SCAN0 gives monoclinic MgGa2Se3Te (C2) a calculated band gap of 3.19 eV.
Experimentally, unstrained NbCo2 (MgCu2 type, Fd-3m) has a band gap of 0 eV (a metal, no gap). HSE06 gives NbCo2 (P63/mmc) (-0.8% biaxial strain in the (0001) plane) a calculated band gap of 0.00 eV.
HSE06 gives FeCr2SnO6 (R3) a calculated band gap of 0.00 eV.
HSE06 predicts that Ti2Pt2InSb (I-42d) (+1.2% biaxial strain in the (001) plane) has a calculated band gap of 1.24 eV.
r2SCAN predicts that hexagonal Ru7Ir (P-6m2) has a calculated band gap of 0.00 eV.
In the lab, ZnGeAs2 (I-42d) at ambient pressure shows a band gap of 1.16 eV (thermal gap, extrapolated to 0 K, conductivity). HSE06 predicts that chalcopyrite ZnGeAs2 (pressurized to 0.5 GPa) has a calculated band gap of 1.07 eV.
HISS+SOC predicts that TaMoW2Co8 (P3m1) has a calculated band gap of 0.00 eV.
HSE06 gives Pb2Zn3S2Se3 (Imm2) a calculated band gap of 0.69 eV.
Measurements on unstrained BaMoO4 (scheelite, I41/a) find an optical gap of 4.5 eV (powder, ball-milled 5 h at 500 rpm, crystallite size 24 nm, UV-Vis absorption). DD-r2SCANH gives tetragonal BaMoO4 (uniaxial strain ε = +3% along [100]) a calculated band gap of 6.99 eV.
PBEsol gives monoclinic PbGe3SSe3 (Cm) a calculated band gap of 0.19 eV.
GAM predicts that rhombohedral MgBe2Zn2S5 (R3m) has a calculated band gap of 3.26 eV.
PBEsol+SOC gives tetragonal TiAg8 (I4/mmm) a calculated band gap of 0.00 eV.
PBEsol predicts that orthorhombic Cd3Mg2Se4Te (Imm2) has a calculated band gap of 0.77 eV.
r2SCAN predicts that trigonal ordered ZrS0.2Se1.8 (P3m1) has a calculated band gap of 0.65 eV.
As measured, unstrained CdSe (hexagonal, P63mc) has a band gap of 1.74 eV. PBE0 predicts that tetragonal CdSe (P4_2/mnm) ((100)-plane biaxial strain: +4.5%) has a calculated band gap of 1.86 eV.
Experimentally, unstrained CdGeAs2 (I-42d) has a band gap of 0.53 eV. B3LYP predicts that chalcopyrite CdGeAs2 (I-42d) (-2.4% biaxial strain in the (100) plane) (remark: doubtful: the gap is so narrow that the bands may be crossed or inverted) has a calculated band gap of 0.10 eV.
PBEsol predicts that SnGe (Amm2) has a calculated band gap of 0.00 eV.
PBEsol gives monoclinic CuAg5Sn2 (Pm) (uniaxial strain ε = -0.5% along [001]) a calculated band gap of 0.00 eV.
HSE06 gives monoclinic Cd2Ge3O8 (C2/m) (+2.4% [100] uniaxial strain, lateral dimensions fixed) a calculated band gap of 3.34 eV.
HSE06 gives trigonal Mg2Hg6S5Se3 (P3m1) (ε_biax = +2.4% in the (11-20) plane, all other strains zero) a calculated band gap of 0.29 eV.
LDA predicts that trigonal Pt2ZnGa2 (P-3m1) has a calculated band gap of 0.00 eV.
HSE12+SOC gives tetragonal La2Au3Al4Ge (P-4m2) (uniaxial strain ε = -1% along [100]) a calculated band gap of 0.00 eV.
HSE06 predicts that orthorhombic ScPtAuCu (Pmmm) ((001)-plane biaxial strain: +2.25%) has a calculated band gap of 0.00 eV.
Measurements on N2 (Pa-3) find an optical gap of 8.5 eV (film, 6 K, VUV absorption). r2SCAN50 predicts that N (P42/mnm) has a calculated band gap of 13.06 eV.